| Compound | Symmetry | System | Functional | Remark | Work function [eV] | experiment |
|---|---|---|---|---|---|---|
| TiSiGe | F222 | (110) surface, 4.2 Å film | PBEsol | doubtful | 3.92 | - |
| Zr2GaBi | Amm2 | (010) face, slab thickness = 3.9 Å | PBE | - | 4.00 | - |
| Ta2VC3 | C2/c | (010) face, slab thickness = 9.3 Å | r²SCAN+rVV10 | - | 4.25 | - |
| FeSe | P4/nmm | freestanding sheet, 1L | LDA | doubtful | 4.58 | FeSe (P4/nmm): work function 5.05 eV (on the (001) face, by laser photoemission, on a cleaved crystal) |
| rock-salt CdS | Fm-3m | (001) surface, 8.1 Å film | PBE | doubtful | 5.06 | CdS (P63mc): work function 4.7 eV |
| Fe2Co5 | - | (100) surface slab, approximately 8 Å thick, {310} in cubic notation | RPBE | - | 3.71 | - |
| W3Mo2Si10 | Fmmm | (010) face, slab thickness = 7.9 Å | AM05 | - | 4.42 | - |
| InGaBi2 | R-3m | (11-20) face, slab thickness = 4.3 Å | WC | - | 4.25 | - |
| 1T-FeCl2 | P-3m1 | freestanding sheet, 1L | LDA | - | 5.68 | - |
| MoCoSi | F-43m | (110) surface, 3.9 Å film | PBE | - | 4.57 | - |
| Ba2SnPbO6 | - | (100) surface slab, roughly 9 Å in thickness, outermost O sites occupied by Se | PBEsol | doubtful | 6.22 | - |
| B20 RuSi | - | (001) face, slab thickness = 4.7 Å | PBE+D2 | - | 4.61 | - |
| TaW | - | (100) surface slab, roughly 8 Å in thickness, outermost Ta sites occupied by Mo | r²SCAN | - | 3.97 | - |
| CoC2N2S2 | C2/m | freestanding sheet, 1L | LDA | - | 4.83 | - |
| ThBiSe | P4/nmm | (100) surface, 10.8 Å film | r²SCAN | - | 3.85 | - |
| CoFe | - | (001) film, about 8 Å thick ({110} on the underlying cubic axes) | r²SCAN | - | 5.01 | - |